| formula | symmetry | theory | volume per atom [Å³ per atom] | experiment |
|---|---|---|---|---|
| monoclinic SrPbCdO2Cl2 | Cm, No. 8 | DFT-r2SCAN | 22 | - |
| CsZnP | P-6m2 | MACE-MPA-0+D3(BJ) (machine-learned potential) | 28 | - |
| tetragonal SrNiZnGe2 | I4mm, No. 107 | BLYP | 21 | - |
| tetragonal HfZrZnIn | I4/mmm, No. 139 | DFT-HSE06 | 20 | - |
| tetragonal ordered Zn0.5Hg0.5S | I-42d, No. 122 | DFT-HSE06 | 23 | - |
| tetragonal WMo2Pt | P42/mmc, No. 131 | DFT-r2SCAN | 16 | - |
| monoclinic HfPt2Se5Te | Cm, No. 8 | rVV10 | 25 | - |
| schiavinatoite (BNbO4) | - | DFT (LDA) | 9 | volume 8.81 Å³/atom (diffraction) |